DFT results

Compound  Space group  Case  Functional  Calculated electronic band gap [eV]  expt.
Au3Cu2  I4/mmm  (110) slab, thickness t = 4.0 Å  HSE06  0.00  -
In2Sn7  P-31m  (10-10) slab, thickness t = 4.9 Å  HSE06  0.00  -
CsVSSe2  P-1  (010) slab, thickness t = 13.1 Å  HSE12  2.09  -
Li2BaAs2  I4/mmm  (100) surface, 9.0 Å film  HSE03  0.63  -
PdNi3GeSi  P3m1  (11-20) slab, thickness t = 5.9 Å  r2SCAN+rVV10  0.00  -
BaO3  Aea2  (010) slab, thickness t = 3.6 Å  PBEsol  2.77  -
Nb4W5  I4/mmm  (100) slab, thickness t = 4.8 Å  HSE06  0.00  -
Rh2NiAl  Fm-3m  (110) surface, 10.4 Å film  HSE06  0.00  -
Ta2Nb9  C2/m  (001) slab, thickness t = 6.2 Å  HSE06  0.00  -
Hf2Zr2NbN5  I4mm  (110) surface, 4.5 Å film  HSE06  0.00  -
rhombohedral tungsten(IV) sulfide  -  nanosheet, 2-layer stack  evGW0@r2SCAN  2.29  WS2 (R3m): optical gap 1.95 eV (film, 1 layer, 295 K, micro-photoluminescence peak)
SrAuAs  P-6m2  (11-20) slab, thickness t = 4.4 Å  N12-SX  1.03  -
MgRuO4  P2/c  (001) slab, thickness t = 5.0 Å  HSE03  1.05  -
Li2EuGeS4  I-42m  (100) slab, thickness t = 9.7 Å  HSE06  1.95  bulk Li2EuGeS4 (tetragonal, I-42m): band gap 2.54 eV
Sr5O4  I4/m  (001) slab, thickness t = 10.4 Å  HSE06  0.66  -
InS (indium(II) sulfide)  R-3m  -  B3LYP  1.99  InS (Pnnm): band gap 1.9 eV (single crystal, 300 K, optical measurements)